formula; symmetry; case; experiment; method; remark; result
Sn₄N₅; C2/m; -; -; PBEsol; -; heat of formation 0.30 eV/atom
SrPbGe₂O₆; Fm3̄m; +1.5% uniaxial strain along [111], other dimensions held; -; LDA; -; "E(ε) − E(0) 2.904 meV atom⁻¹; uniaxial stress σ (positive in tension) 5.613 GPa"
wurtz-stannite AgCd₂GaS₄; -; -3.6% uniaxial strain along [001]; unstrained AgCd2GaS4 (Pmn21): band gap = 2.15 eV (300 K); HSE06; -; computed VBM–CBM gap 2.35 eV
LiFeI₄; P2/m; no spin; -; vdW-DF-cx; -; electronic density of states near the Fermi level (within about 0.4 eV) 1.189 states/eV per atom
LaPtSn2Si; I4mm; on the lattice of LaPtGe2Si; -; r2SCAN; -; electronic density of states near the Fermi level (within about 0.2 eV) 0.259 states/eV per atom
As2Ga2S3Te3; R3m; +0.5% biaxial strain in the (0001) plane; -; TM; doubtful: the average over energy may be far from the value at the Fermi level itself, and can even change the other way; electronic density of states near the Fermi level (within about 0.2 eV) 0.131 states/eV per atom
Fe2Co5Ni; I4/mmm; -2% uniaxial strain along [001]; -; r2SCAN; -; net magnetic moment μ 1.91 Bohr magnetons per atom
KYbBr₃; Pm3̄m; -; -; HSE06; -; average electron effective mass 0.37 m0
Ba3GeO5; P-43m; -; -; PBEsol; -; bulk modulus B0 78 GPa
ZrVMoGa₄; I4̄m2; -; -; r2SCAN; -; atomic volume 15.7 Å³/atom
Ni₅CdAs; P4/mmm; -; -; r2SCAN; -; atomic volume 12.8 Å³/atom
Mo₃VS₂Se₆; Pm; -; -; r2SCAN+D3(BJ); -; atomic volume 19.6 Å³/atom